C3H3InO6 (P63): calculated and measured properties

### Volume
| source | value | notes |
|---|---|---|
| r2SCAN+rVV10 | 11.72 Å³/atom | calculated |
| experiment | 12.11 Å³/atom | 298 K, diffraction |